Simulation summary

Crystal  Space group  lab value  Method  Calculated band gap Eg [eV]
alpha-TeO2  P41212  optical gap = 3.69 eV (from a Tauc plot for an indirect gap, at room temperature, by diffuse reflectance, on a powder)  r2SCANh  4.2
InSb2S4Cl  C2/m, #12  band gap = 1.8 eV (UV-vis diffuse reflectance)  HSE06+D3  2.2